{"formula": "Ba2BiTaO6", "sg": "P4/mmm, no. 123", "case": "at 16 GPa", "xc": "WC", "theoretical band gap [eV]": 0.00, "measured": "Ba2BiTaO6 (R-3): band gap = 3.2 eV (film, 40 nm, optical absorption)"}
{"formula": "collinsite (Ca2MgH4P2O10)", "case": "+1% biaxial strain in the (001) plane", "xc": "vdW-DF-C09", "theoretical band gap [eV]": 5.52}
{"formula": "Cu4InBi", "sg": "P-6m2, no. 187", "xc": "r2SCAN", "theoretical band gap [eV]": 0.00}
{"formula": "wurtzite AlSb", "sg": "P63mc", "case": "+1% biaxial strain in the (11-20) plane", "xc": "HSE06", "theoretical band gap [eV]": 1.46, "measured": "unstrained AlSb (zincblende, F-43m): band gap = 1.58 eV (300 K)"}
{"formula": "SnZnTe2", "sg": "P-6m2", "xc": "r2SCAN+rVV10", "theoretical band gap [eV]": 1.00}
{"formula": "Rb2NiF6", "sg": "Fm-3m", "case": "on the lattice of Cs2NiF6", "xc": "PBE", "theoretical band gap [eV]": 1.90}
{"formula": "Ca2AsH", "sg": "P4/mmm, no. 123", "xc": "PBEsol", "theoretical band gap [eV]": 0.00}
{"formula": "TiNbGe4", "sg": "Amm2", "case": "on the lattice of TiNbSi4", "xc": "PBEsol+SOC", "theoretical band gap [eV]": 0.00}
{"formula": "Sc2Ge2Te5", "sg": "P-3m1, no. 164", "xc": "rVV10", "theoretical band gap [eV]": 0.72}
{"formula": "tetragonal ZrO2", "xc": "GW (G0W0 from PBE)", "theoretical band gap [eV]": 5.49, "measured": "band gap = 5.8 eV (tetragonal)"}
{"formula": "InGaN2", "sg": "Cm, no. 8", "xc": "r2SCAN0", "theoretical band gap [eV]": 2.48, "measured": "In0.5Ga0.5N (alloy, wurtzite, P63mc): band gap = 1.75 eV (film, 295 K, optical absorption)"}
{"formula": "Sc3AlN4", "sg": "Cmmm, no. 65", "case": "+1.6% biaxial strain in the (001) plane", "xc": "GW (G0W0 from PBE)", "theoretical band gap [eV]": 1.14}
{"formula": "Cu3TaS4", "sg": "P-43m", "case": "on the lattice of Cu3TaSe4", "xc": "LDA+U", "theoretical band gap [eV]": 2.18, "measured": "unstrained Cu3TaS4 (sulvanite, P-43m): band gap = 2.75 eV"}
{"formula": "Al4PAs3", "sg": "R3m, no. 160", "xc": "PBEsol", "theoretical band gap [eV]": 1.27}
{"formula": "BaCaNb2O6", "sg": "P4/mmm, no. 123", "case": "on the lattice of BaSrNb2O6", "xc": "PBE", "theoretical band gap [eV]": 0.00}
{"formula": "AlTaO4", "sg": "Cmmm, no. 65", "xc": "GW (G0W0 from LDA)", "theoretical band gap [eV]": 3.73}
{"formula": "Zr2SeTe3", "sg": "P-3m1, no. 164", "xc": "HSE06", "theoretical band gap [eV]": 0.00}
{"formula": "Hf2NbN3", "sg": "Immm, no. 71", "case": "on the lattice of Ti2NbN3", "xc": "vdW-DF-cx", "theoretical band gap [eV]": 0.00}
{"formula": "CdZn3S2Se2", "sg": "P3m1, no. 156", "xc": "HSE06@PBE", "theoretical band gap [eV]": 1.58}
{"formula": "MgPb4SSe4", "sg": "I4mm", "case": "+2.4% biaxial strain in the (110) plane", "xc": "LAK", "theoretical band gap [eV]": 1.32}
{"formula": "CuAlGeSe4", "sg": "I-4", "case": "+1% biaxial strain in the (100) plane", "xc": "rev-vdW-DF2", "theoretical band gap [eV]": 0.92, "measured": "unstrained CuAlGeSe4 (tetragonal): band gap = 2.25 eV"}
{"formula": "ScRh3C", "sg": "Pm-3m, no. 221", "case": "on the lattice of ErRh3C", "xc": "HSE06", "theoretical band gap [eV]": 0.00}
{"formula": "Ca5As3H", "sg": "P6_3/mcm, no. 193", "xc": "PBE", "theoretical band gap [eV]": 0.48}
{"formula": "BaCaHf2O6", "sg": "P4/mmm, no. 123", "xc": "HSE06@PBE", "theoretical band gap [eV]": 5.40}
{"formula": "SrCaSn2O6", "sg": "P4/mmm, no. 123", "xc": "LAK", "theoretical band gap [eV]": 2.47}
{"formula": "PtSnS2Se2", "sg": "P3m1, no. 156", "xc": "B3LYP", "theoretical band gap [eV]": 1.14}
{"formula": "YNbO4", "sg": "Cmmm, no. 65", "xc": "RPBE", "theoretical band gap [eV]": 2.36, "measured": "YNbO4 (C2/c): optical gap = 4.1 eV (absorbance spectrum)"}
{"formula": "RbInClBr", "sg": "P4mm, no. 99", "xc": "HSE06@PBE", "theoretical band gap [eV]": 3.32}
{"formula": "LaYLu2O6", "sg": "R32, no. 155", "xc": "HSE06@PBE", "theoretical band gap [eV]": 5.86}
{"formula": "AgCuAl", "sg": "P3m1", "case": "+6.75% shear strain between [1-100] and [11-20]", "xc": "MS2", "theoretical band gap [eV]": 0.00}
{"formula": "LiInNCl", "sg": "R3m, no. 160", "xc": "HSE06@PBE", "theoretical band gap [eV]": 2.00}
{"formula": "GaAl2As3", "sg": "P3m1, no. 156", "case": "+2% biaxial strain in the (11-20) plane", "xc": "HSE06@PBE", "theoretical band gap [eV]": 1.54}